Simulation summary

Within PBE+D4, GaAlAsP (space group Cm, no. 8) (+3% uniaxial strain along [100]) is found to have a theoretical minimum direct band gap of 1.350 eV.

PtGe2 (space group Pnnm, no. 58) (-2% biaxial strain in the (001) plane) was studied in r2SCAN, where its atomic volume equals 18 Å^3/atom. Experimentally, unstrained PtGe2 (Pnnm) has a volume of 17.39 Å³/atom (diffraction).

BaSrRuHfO6 (space group F-43m, no. 216) was studied in PBE, where its total magnetic moment per atom equals 0.2 Bohr magnetons per atom.

Within PET-OMAD-S+D3(BJ) (machine-learned potential), BaMg2Bi2 (space group P-3m1, no. 164) (-3% biaxial strain in the (0001) plane) is found to have a strain energy of 12.70 meV per atom and an average of the two in-plane principal stresses (tension taken as positive) of -2.218 GPa.